DFT results

We ran PBE on MoSSe (P-6m2, hexagonal) and found that its theoretical widest gap near the Fermi level is 0.665 eV and its theoretical gap between filled and empty levels is 0.665 eV. Experiment gives MoSSe (P3m1) an optical gap of 1.68 eV (film, 1 layer, photoluminescence).
When the (001) surface of rock-salt CaSe (Fm-3m) (11.8 Å film) is calculated with PBEsol, the surface energy is 0.43 J/m².
We ran SevenNet-l3i5 (machine-learned potential) on the (001) surface of rock-salt VC (Fm-3m) (8.3 Å film) and found that its surface energy is 1.70 J/m². Experimentally, VC (Fm-3m) has a mean surface energy of 1.35 J/m².
We ran MACE-MPA-0 (machine-learned potential) on a neutral vacant O site (Va_{O}) in antiperovskite Li3OCl (relative to the pure elements, supercell of 40 atoms) and found that its formation energy is 6.16 eV.
We ran PBE on a rock-salt NbC(001) slab (Fm-3m, cubic) (slab thickness = 9.0 Å) and found that its surface energy is 1.42 J/m². Experiment gives NbC (Fm-3m) a mean surface energy of 2.35 J/m².
We ran PBE on a neutral vacant N site (Va_{N}) in HfZrN2 (P-6m2, hexagonal) (relative to the pure elements, supercell of 36 atoms) (remark: doubtful: it includes the strain energy of another functional's geometry) and found that its formation energy is 3.37 eV.
When a KLi2PS4(100) slab (I-42m, tetragonal) (slab thickness = 6.5 Å) is calculated with PET-OMat-S (machine-learned potential), the surface energy is 0.20 J/m².
We ran PW91 on a Pb2SSe(11-20) slab (R-3m, rhombohedral) (slab thickness = 6.4 Å) (remark: doubtful: it includes the strain energy of another functional's geometry) and found that its surface energy is 0.51 J/m².
We ran PBE+D3(BJ) on NbSnS4 (P2/m, monoclinic) and found that its density of states within about 0.4 eV of the Fermi level is 0.357 states/eV per atom.
When a Ta2VC3(110) slab (I4/mmm, tetragonal) (slab thickness = 4.4 Å) is calculated with PBEsol, the surface energy is 1.90 J/m².
When S at the N position (S_{N}) in AlN (F-43m, cubic) (on 1 of 27 sublattice sites) is calculated with PET-OMat-S (machine-learned potential), the substitution energy is 2.05 eV.
We ran PBEsol+D3(BJ) on a sheet of 4H-SnS2 (P63mc) (1 layer) and found that its electron affinity is 5.16 eV. As measured, SnS2 (P-3m1) has an electron affinity of 4.16 eV (single crystal, 300 K, slight surface contamination, possible band bending, XPS and IPES).
We ran HSE06@PBE on TaSbO5 (C2/m, monoclinic) and found that its theoretical widest gap near the Fermi level is 3.559 eV and its theoretical gap between filled and empty levels is 3.559 eV.
When a tetragonal HfO2(100) slab (slab thickness = 9.0 Å) is calculated with revPBE (remark: doubtful: it includes the strain energy of another functional's geometry), the surface energy is 1.25 J/m².
When a neutral F vacancy in CrF3 (R-3c) (32-atom cell) is calculated with r²SCAN, the net spin moment of the cell is 25 μB and the largest spin moment on one atom is 2.673 μB.
We ran HSE06 on a Cd5Se2Te3(010) slab (Cm, monoclinic) (slab thickness = 6.9 Å) and found that its theoretical band gap is 2.22 eV. Measurements on bulk CdSe0.4Te0.6 (alloy) find a band gap of 1.32 eV (minimum of gap versus composition).